Calculated properties

## Sc3Pd2Ni in P4/mmm, -3% uniaxial strain along [110]
HSE06 results
lowest optical phonon at the zone centre (negative if imaginary): 72.62 cm⁻¹

## Ti4WZn3 in P4/mmm
HSE06 results
remark: doubtful: it includes the strain energy of another functional's geometry
energy of formation: -0.14 eV per atom

## NiAs-type SnCu, biaxial ε∥ = +2.4%, (101̄0) plane
r2SCAN results
density of states within about 0.2 eV of the Fermi level: 0.323 states/eV per atom
mean Fermi velocity: 11.76 10⁵ m/s
energy relative to the unstrained cell: 8.314 meV/atom
mean in-plane stress, positive in tension: 2.923 GPa

## Ca₂GeTe₃ in P3̄m1, no. 164
PET-OMAD-S (machine-learned potential) results
energy of formation: -1.09 eV per atom

## Hf₂OSe in P6₃/mmc, no. 194
HSE06 results
remark: doubtful: it includes the strain energy of another functional's geometry
energy of formation: -1.50 eV per atom

## B2 CoFe in Pm3̄m, no. 221, biaxial ε∥ = -1.2%, (110) plane
MACE-MPA-0 (machine-learned potential) results
lowest optical phonon at the zone centre (negative if imaginary): 219.9 cm⁻¹

## Ca₆Se₄S in C2, no. 5
HSE06 results
energy of formation: -1.98 eV per atom

## MoPtNi₂ in I4/mmm, no. 139
PET-OMat-S (machine-learned potential) results
energy of formation: -0.14 eV per atom

## CuAuIn4 in P4/mmm
LAK results
density of states within about 0.2 eV of the Fermi level: 0.309 states/eV per atom

## LaCuO3 in R-3c, +1.2% uniaxial strain along [0001]
PBEsol results
volume: 11.3 Å³ per atom
measured: unstrained LaCuO3 (R-3c): volume 11.54 Å³/atom (diffraction)

## Cs₂ScInBr₆ in R3̄, no. 148
optPBE-vdW results
remark: doubtful
hole mass (harmonic mean over directions): 0.733 m_e

## B₃P₂Sb in P3m1, no. 156
PBEsol results
shear modulus (Hill average): 112.7 GPa
Young's modulus (Hill average): 266.3 GPa
elastic constant C11: 291.4 GPa
elastic constant C12: 69.37 GPa
elastic constant C13: 46.60 GPa
elastic constant C33: 347.0 GPa

## CaIr₂SiGe in I4mm, no. 107, biaxial ε∥ = +2%, (100) plane
PET-OMat-S (machine-learned potential) results
lowest optical phonon at the zone centre (negative if imaginary): 112.8 cm⁻¹

## MgCd₂PClI₂ in Pm, no. 6
PBEsol results
static permittivity: 8.3

## Fe₂Pd₄CuPt in Cmmm, no. 65, 4 GPa
EAM (force field) results
lowest optical phonon at the zone centre (negative if imaginary): 59.53 cm⁻¹

## ZrNi2As2 in I4/mmm
r2SCAN results
density of states within about 0.2 eV of the Fermi level: 0.501 states/eV per atom

## Pd2Tl3 in P-3m1
HSE06 results
bulk modulus: 70 GPa

## ZrIr₂Zn in P4/mmm, no. 123, biaxial ε∥ = +1.5%, (110) plane
HSE06 results
remark: without LO-TO splitting
top optical phonon: 219 cm⁻¹

## La3As2P in P-3m1
HSEsol results
remark: without LO-TO splitting
top optical phonon: 257 cm⁻¹

## AlBN₂ in P4̄m2, no. 115, biaxial ε∥ = -1%, (001) plane
DD-r²SCANH results
calculated smallest direct gap: 5.336 eV

## Mn₃PtC in P4̄m2, no. 115
PBEsol results
volume: 11.3 Å³ per atom

## HfZrNiS4 in Cm
MACE-MPA-0+D3(BJ) (machine-learned potential) results
transverse speed of sound in a polycrystal: 2.755 km/s
elastic Debye temperature: 346.1 K

## Rb₆OTe₂ in P3̄m1, no. 164, fixed Cs₆OTe₂ cell
DD-RSH-CAM results
calculated smallest direct gap: 3.101 eV

## Cd2Zn4SeS5 in P1, +3% uniaxial strain along [001]
r2SCAN results
calculated band gap: 1.91 eV

## Ti₄RuCu in P4/mmm, no. 123
optPBE-vdW results
density of states within about 0.2 eV of the Fermi level: 0.762 states/eV per atom

## BaGeAs₂O₈ in C2/m, no. 12
GW (G₀W₀@HSE06) results
calculated smallest direct gap: 6.560 eV

## Sc₃CoAl₃Ge₂ in P6̄2m, no. 189
r2SCAN results
density of states within about 0.4 eV of the Fermi level: 0.336 states/eV per atom

## LiRuCl6 in R-3
HSE06 results
remark: not the ground state
lowest optical phonon at the zone centre (negative if imaginary): -50.61 cm⁻¹

## Li2ZnGeTe2Se2 in P1
PBEsol results
hole mass (harmonic mean over directions): 0.344 m_e
shear modulus (Hill average): 13.37 GPa
Young's modulus (Hill average): 35.33 GPa
Poisson's ratio (Hill average): 0.321
longitudinal speed of sound in a polycrystal: 3.344 km/s

## NaLi2BrI2 in I4/mmm
evGW0@PBEsol results
calculated band gap: 5.88 eV

## Ta2Mn3Si in R-3m
r2SCAN results
volume: 13.4 Å³ per atom

## Zn5CdS4Te2 in Cm
WC results
remark: doubtful: it includes the strain energy of another functional's geometry
energy of mixing from Zn3S2Te and Cd3S2Te in the Imm2 structure: 9.965 meV/atom